compound  space group  method  remark  enthalpy of formation [eV/atom]  lab value
ScV3As5  P-62m  r2SCAN meta-GGA  doubtful: it includes the strain energy of another functional's geometry  -0.2  -
Ga6Al2P7As  P3m1  WC  doubtful: it includes the strain energy of another functional's geometry  -0.4  -
B1 beryllium telluride  -  PET-OMAD-S (machine-learned potential)  -  0.1  -
HgSn2ZnO4  P4/nmm  PBE+D3(BJ)  -  -0.9  -
rock-salt LuTe  Fm-3m  PBE+D3(BJ)  -  -1.1  -
Al8Te4Se3S  P3m1  PET-OMat-S+D3(BJ) (machine-learned potential)  -  -0.5  -
SrAl2SnO6  R32  DFT (PBE)  -  -2.4  -
YTaO4  I-4m2  r2SCAN meta-GGA  -  -3.5  YTaO4 (M' monoclinic, P2/c): formation enthalpy -2067 kJ/mol (powder, 298 K, oxide melt solution calorimetry with literature oxide enthalpies)
BaSnTi2O6  P4/mmm  DFT (PBE)  -  -2.8  -
Sc2InAlO6  R3  r2SCAN meta-GGA  doubtful: it includes the strain energy of another functional's geometry  -3.1  -
Ga4TeSeS2  P3m1  DFT-LDA  -  -0.5  -
YbSnWO6  P4mm  r2SCAN meta-GGA  doubtful: it includes the strain energy of another functional's geometry  -2.5  -
Ga5AlN6  R3  DFT (PBEsol)  -  -0.7  -
Mg2Zn3S5  R3m  MACE-MPA-0 (machine-learned potential)  -  -1.0  -
Cs4HfSnCl12  R-3m  PET-OMat-S (machine-learned potential)  -  -2.0  -
WHf2SnS8  C2/m  PET-OMAD-S (machine-learned potential)  -  -1.0  -